Calculated properties

Compound & Symmetry & Method & Remark & Result & observed \\
\hline
CsO3I & R3m & DFT (PBEsol) & - & G_VRH 14.77 GPa; isotropic Young's modulus in the Voigt–Reuss–Hill (VRH) scheme 36.72 GPa; elastic constant C11 49.44 GPa; elastic constant C12 15.34 GPa; elastic constant C13 11.52 GPa; elastic constant C33 40.52 GPa & - \\
GaKGeS4 & I-4 & DFT (PBEsol) & - & G_VRH 12.88 GPa; isotropic Young's modulus in the Voigt–Reuss–Hill (VRH) scheme 32.57 GPa; elastic constant C11 50.23 GPa; elastic constant C12 12.37 GPa; elastic constant C13 14.82 GPa & - \\
ZnAu2GeTe4 & I-4 & PET-OMat-S (machine-learned potential) & - & G_VRH 17.82 GPa; isotropic Young's modulus in the Voigt–Reuss–Hill (VRH) scheme 47.13 GPa; elastic constant C11 60.42 GPa; elastic constant C12 37.44 GPa; elastic constant C13 36.74 GPa; elastic constant C33 56.38 GPa & - \\
B2AsP & Cm & DFT (PBEsol) & - & G_VRH 145.0 GPa; isotropic Young's modulus in the Voigt–Reuss–Hill (VRH) scheme 331.6 GPa; highest Γ-point phonon frequency of the simulation cell 768.1 cm^-1; mixing energy relative to BP and BAs in the P63mc structure 15.50 meV per atom; ν_VRH 0.144; theoretical Vickers hardness (Hv, empirical model) 21.89 GPa & - \\
Y2SbAs & P4/mmm & DFT (PBEsol) & - & G_VRH 45.51 GPa; isotropic Young's modulus in the Voigt–Reuss–Hill (VRH) scheme 113.0 GPa; highest Γ-point phonon frequency of the simulation cell 207.6 cm^-1; mixing energy relative to YSb and YAs in the Fm-3m structure 55.61 meV per atom; ν_VRH 0.242; speed of sound (longitudinal, polycrystalline) 4.750 km s⁻¹ & - \\
Cd3Hg2S2Te3 & R3m & PET-OMat-S (machine-learned potential) & - & G_VRH 13.17 GPa; isotropic Young's modulus in the Voigt–Reuss–Hill (VRH) scheme 35.45 GPa; elastic constant C11 60.30 GPa; elastic constant C12 28.64 GPa; elastic constant C13 25.04 GPa; elastic constant C33 67.36 GPa & - \\
Ga2Mg6CaSr3 & R3m & PET-OMat-S (machine-learned potential) & - & G_VRH 12.97 GPa; isotropic Young's modulus in the Voigt–Reuss–Hill (VRH) scheme 33.06 GPa; highest Γ-point phonon frequency of the simulation cell 290.9 cm^-1; mixing energy relative to Ca2Mg3Ga and Sr2Mg3Ga in the R-3m structure 1.547 meV per atom; ν_VRH 0.274; speed of sound (longitudinal, polycrystalline) 3.809 km s⁻¹ & - \\
SnSi3O8 & Pmmm & rigid-ion Morse (force field) & - & G_VRH 128.5 GPa; isotropic Young's modulus in the Voigt–Reuss–Hill (VRH) scheme 335.0 GPa; ν_VRH 0.304; speed of sound (longitudinal, polycrystalline) 9.578 km s⁻¹; aggregate shear-wave velocity VS 5.086 km s⁻¹; Debye temperature from elastic constants 807.0 K & - \\
MgTiO3 & C2/m & rigid-ion Morse (force field) & doubtful: it relaxed to a cell whose proportions differ from the given one's by over 8% & G_VRH 54.79 GPa; isotropic Young's modulus in the Voigt–Reuss–Hill (VRH) scheme 138.7 GPa; ν_VRH 0.266; speed of sound (longitudinal, polycrystalline) 7.048 km s⁻¹; aggregate shear-wave velocity VS 3.982 km s⁻¹; Debye temperature from elastic constants 583.3 K & MgTiO3 (R-3): Debye temperature = 687 K (from elastic constants, from the density and sound velocities measured by Liebermann); MgTiO3 (ilmenite structure, R-3): longitudinal speed of sound = 8.38 km/s (polycrystal), transverse speed of sound = 4.49 km/s (polycrystal) \\
CaAsN & P21/m & DFT (PBEsol) & - & G_VRH 35.34 GPa; isotropic Young's modulus in the Voigt–Reuss–Hill (VRH) scheme 89.87 GPa; ν_VRH 0.272; speed of sound (longitudinal, polycrystalline) 5.323 km s⁻¹; aggregate shear-wave velocity VS 2.982 km s⁻¹; Debye temperature from elastic constants 377.3 K & - \\
SnAuLa & F-43m & r2SCAN meta-GGA & - & G_VRH 30.49 GPa; isotropic Young's modulus in the Voigt–Reuss–Hill (VRH) scheme 80.61 GPa; elastic constant C11 127.9 GPa; elastic constant C12 49.14 GPa; elastic constant C44 25.69 GPa & - \\
B5AlP4As2 & P3m1 & GFN1-xTB (tight binding) & - & G_VRH 85.61 GPa; isotropic Young's modulus in the Voigt–Reuss–Hill (VRH) scheme 210.1 GPa; elastic constant C11 248.5 GPa; elastic constant C12 59.43 GPa; elastic constant C13 56.83 GPa; elastic constant C33 316.9 GPa & - \\
BeHg4SSe4 & R3m & PET-OMat-S (machine-learned potential) & - & G_VRH 14.88 GPa; isotropic Young's modulus in the Voigt–Reuss–Hill (VRH) scheme 40.32 GPa; elastic constant C11 62.63 GPa; elastic constant C12 35.54 GPa; elastic constant C13 33.89 GPa; elastic constant C33 90.42 GPa & - \\
ordered ZnS0.6Te0.4 & I-4m2 & DFT (PBEsol) & - & G_VRH 28.87 GPa; isotropic Young's modulus in the Voigt–Reuss–Hill (VRH) scheme 75.46 GPa; elastic constant C11 114.4 GPa; elastic constant C12 31.56 GPa; elastic constant C13 52.45 GPa & - \\
ZnNiRuTa & F-43m & SevenNet-l3i5 (machine-learned potential) & - & G_VRH 29.70 GPa; isotropic Young's modulus in the Voigt–Reuss–Hill (VRH) scheme 85.06 GPa; elastic constant C11 219.4 GPa; elastic constant C12 203.9 GPa; elastic constant C44 66.34 GPa; ν_VRH 0.432 & - \\
Sc4Gd & I4/mmm & MACE-MPA-0 (machine-learned potential) & not the ground state & G_VRH 23.42 GPa; isotropic Young's modulus in the Voigt–Reuss–Hill (VRH) scheme 60.06 GPa; elastic constant C11 88.80 GPa; elastic constant C12 14.72 GPa; elastic constant C13 39.00 GPa; elastic constant C33 52.75 GPa & - \\
TiSiC2 & Pmc21 & SevenNet-0 (machine-learned potential) & doubtful: the cell is unstable against strain in DFT & G_VRH 41.43 GPa; isotropic Young's modulus in the Voigt–Reuss–Hill (VRH) scheme 114.3 GPa; ν_VRH 0.379; speed of sound (longitudinal, polycrystalline) 7.705 km s⁻¹; aggregate shear-wave velocity VS 3.398 km s⁻¹; Debye temperature from elastic constants 505.0 K & - \\
Sn3In5Ni4 & P-43m & MACE-MPA-0 (machine-learned potential) & - & G_VRH 37.37 GPa; isotropic Young's modulus in the Voigt–Reuss–Hill (VRH) scheme 95.70 GPa; highest Γ-point phonon frequency of the simulation cell 184.5 cm^-1; mixing energy relative to NiSn2 and NiIn2 in the Fm-3m structure -32.18 meV per atom; ν_VRH 0.280; speed of sound (longitudinal, polycrystalline) 3.917 km s⁻¹ & - \\
CdRh2Ba & R-3m & PET-OMat-S (machine-learned potential) & - & G_VRH 19.44 GPa; isotropic Young's modulus in the Voigt–Reuss–Hill (VRH) scheme 52.35 GPa; elastic constant C11 143.4 GPa; elastic constant C12 73.15 GPa; elastic constant C13 15.57 GPa; elastic constant C33 71.63 GPa & - \\
SiGe3Te4I4 & P1 & rVV10 & doubtful: it relaxed to a cell whose proportions differ from the given one's by over 8% & G_VRH 9.68 GPa; isotropic Young's modulus in the Voigt–Reuss–Hill (VRH) scheme 25.14 GPa; highest Γ-point phonon frequency of the simulation cell 371.0 cm^-1; mixing energy relative to SiTeI and GeTeI in the C2/m structure 2.907 meV per atom; ν_VRH 0.298 & - \\
AlInMn & P42/mmc & SevenNet-l3i5 (machine-learned potential) & not the ground state & G_VRH 36.19 GPa; isotropic Young's modulus in the Voigt–Reuss–Hill (VRH) scheme 94.73 GPa; elastic constant C11 144.7 GPa; elastic constant C12 41.52 GPa; elastic constant C13 55.25 GPa; elastic constant C33 151.9 GPa & - \\
ZrNbCu2Si4 & P4mm & PET-OMAD-S (machine-learned potential) & - & G_VRH 88.07 GPa; isotropic Young's modulus in the Voigt–Reuss–Hill (VRH) scheme 218.9 GPa; elastic constant C11 236.0 GPa; elastic constant C12 116.6 GPa; elastic constant C13 93.87 GPa; elastic constant C33 203.4 GPa & - \\
K6B2SbAsP2 & P1 & SevenNet-l3i5 (machine-learned potential) & - & G_VRH 5.22 GPa; isotropic Young's modulus in the Voigt–Reuss–Hill (VRH) scheme 13.89 GPa; highest Γ-point phonon frequency of the simulation cell 988.3 cm^-1; mixing energy relative to K6B2AsP3 and K6B2Sb3As in the P1 structure -7.336 meV per atom; ν_VRH 0.330; speed of sound (longitudinal, polycrystalline) 3.063 km s⁻¹ & - \\
ZrSc4Mg3 & P4/mmm & PET-OMat-S (machine-learned potential) & - & G_VRH 27.71 GPa; isotropic Young's modulus in the Voigt–Reuss–Hill (VRH) scheme 70.46 GPa; elastic constant C11 92.18 GPa; elastic constant C12 17.14 GPa; elastic constant C13 43.89 GPa; elastic constant C33 68.54 GPa & - \\